Compound  Symmetry  Case  expt.  Method  Result
Pt2Mg9Sr  I4_1/amd, no. 141  -  -  PBEsol  mean atomic volume 21.6 Å³ per atom
Ba3ZnSb2O9  P63/mmc  -  -  the study of doping limits (r2SCAN, against HSE06's band edges)  upper limit of the Fermi level under n-type doping, measured down from the CBM 0.36 eV; p-type dopability limit above the valence band edge 1.43 eV
Fe6NaGe6  P6/mmm, no. 191  -  -  r2SCAN  G 78 GPa; elastic modulus (E) 189 GPa
In3O3N  R-3m, no. 166  -  -  HSE06  calculated direct band gap 1.41 eV; calculated SOC-corrected band gap 1.40 eV; crystal density 7.08 g/cm³; energy relative to competing phases 71 meV atom⁻¹
L12 YPd3  Pm-3m  species: O2  -  r2SCAN  energy release (−ΔE) on reactive uptake of O2 8.25 eV per molecule; relative mass taken up as O2 in the first step 3.4 %
La3O3Se  C2/m  (100) surface  -  r2SCAN  surface energy σ 0.45 J/m^2
Al6ZnPt4Ca3  Immm, no. 71  -  -  r2SCAN  mean atomic volume 19.1 Å³ per atom
ZnK4P2  R-3m, no. 166  -  -  the study of doping limits (r2SCAN, against HSE06's band edges)  upper limit of the Fermi level under n-type doping, measured down from the CBM -0.76 eV; p-type dopability limit above the valence band edge 0.72 eV; lower of the two doping limits, each measured into the gap from its band edge -0.76 eV
PtGe15Te8Se8  P1, no. 1  -  -  r2SCAN  G 18 GPa; elastic modulus (E) 45 GPa
ZrHf4N5  I4/m, no. 87  single tantalum impurity atom  -  r2SCAN  Ta solution energy E_sol -0.42 eV; tantalum solution energy E_sol at saturation 0.54 eV; misfit volume of Ta -3.1 Å³
zinc-blende HgTe  -  -  volume = 33.50 Å³/atom (diffraction)  r2SCANh  mean atomic volume 35.1 Å³ per atom
Sc2TeS2  Fddd  -  -  the study of doping limits (r2SCAN, against HSE06's band edges)  p-type dopability limit above the valence band edge -0.35 eV; upper limit of the Fermi level under n-type doping, measured down from the CBM -0.39 eV
Bi4MgTe7  P-3m1  -  -  evGW0  calculated band-gap energy 0.90 eV
SnPOF7  Pbca, no. 61  Si substitutional on P (Si(P))  -  the study of a defect (r2SCAN+rVV10, against HSE06's band edges)  ΔHf of the defect at EF = E_VBM + Eg/2 in its most favorable growth limit 1.87 eV
Ag2Mg2Li  Cmcm, no. 63  (0 0 1) surface  -  r2SCAN  surface energy σ 0.88 J/m^2
IrNiSi  F-43m, no. 216  (2 1 0) surface, spin-paired calculation  -  r2SCAN  work function 5.09 eV